Simulation summary

| Crystal | Space group | Case | experimental value | Functional | Result |
|---|---|---|---|---|---|
| TiPtSi₂ | P4/mmm | - | - | GGA-PBE | electronic DOS in a window of about ±0.2 eV centered on the Fermi energy 0.595 states/eV per atom; mean Fermi velocity ⟨v_F⟩ 4.300 10⁵ m/s |
| rock-salt VO | Fm3̄m | - | - | GGA-PBEsol | electronic DOS in a window of about ±0.4 eV centered on the Fermi energy 0.649 states/eV per atom; largest on-site spin moment 1.803 μB |
| ordered Sc₀.₇₅Al₀.₂₅N | C2/m | - | - | r²SCAN | cell volume per atom 10.7 Å³ per atom |
| PbSi₃C₄ | R3m | - | - | SevenNet-0 (machine-learned potential) | cell volume per atom 12.2 Å³ per atom |
| MnTe | P6₃/mmc | - | MnTe (F-43m): bulk modulus 37 GPa (film, from Brillouin-scattering elastic constants) | r²SCAN | B_0 53 GPa |
| Ca₃BN₂Br₃ | R32 | +2% (0001) biaxial strain | - | GGA-PBEsol | electron band mass 0.38 m_e |
| Ag₂BiS₃ | P2₁/c | - | - | PET-OMat-S (machine-learned potential) | B_0 36 GPa |
| Mg₄V₆WO₁₆ | I4̄3m | - | - | PBE+U | cell volume per atom 15.4 Å³ per atom |
| alpha-Al₂O₃ | - | - | formation enthalpy -1675.7 kJ/mol, or -3.4735 eV/atom (α) | DFT-LDA | formation enthalpy -3.39 eV per atom |
| Sr₂ZrRuO₆ | I4/m | pressurized to 1.5 GPa | - | GGA-PBEsol | electronic DOS in a window of about ±0.2 eV centered on the Fermi energy 0.259 states/eV per atom; DOS spin polarization near E_F -91.59 %; largest on-site spin moment 1.386 μB |
| Ti₂Mo₉Cu | C2/m | - | - | GGA-PBEsol | electronic DOS in a window of about ±0.4 eV centered on the Fermi energy 0.736 states/eV per atom |
| TiTaVSi₆ | P2 | -1% (001) biaxial strain | - | GGA-PBEsol | electronic DOS in a window of about ±0.2 eV centered on the Fermi energy 0.281 states/eV per atom; strain energy 4.058 meV atom⁻¹; mean biaxial stress (tension positive) -4.824 GPa |
| HfZrMo4N6 | P3m1 | - | - | DFT-LDA | electronic DOS in a window of about ±0.4 eV centered on the Fermi energy 0.390 states/eV per atom |
| RuSi | P-6m2 | - | - | rSCAN | electronic DOS in a window of about ±0.2 eV centered on the Fermi energy 0.580 states/eV per atom; mean Fermi velocity ⟨v_F⟩ 6.480 10⁵ m/s |
| Zr₂AlN MAX phase | - | -1% (0001) biaxial strain | - | PET-MAD-S 1.6 (machine-learned potential) | cell volume per atom 16.2 Å³ per atom |
| Ni₃B | Pnma | - | volume 9.48 Å³/atom (293 K, diffraction) | GGA-PBEsol | cell volume per atom 9.1 Å³ per atom |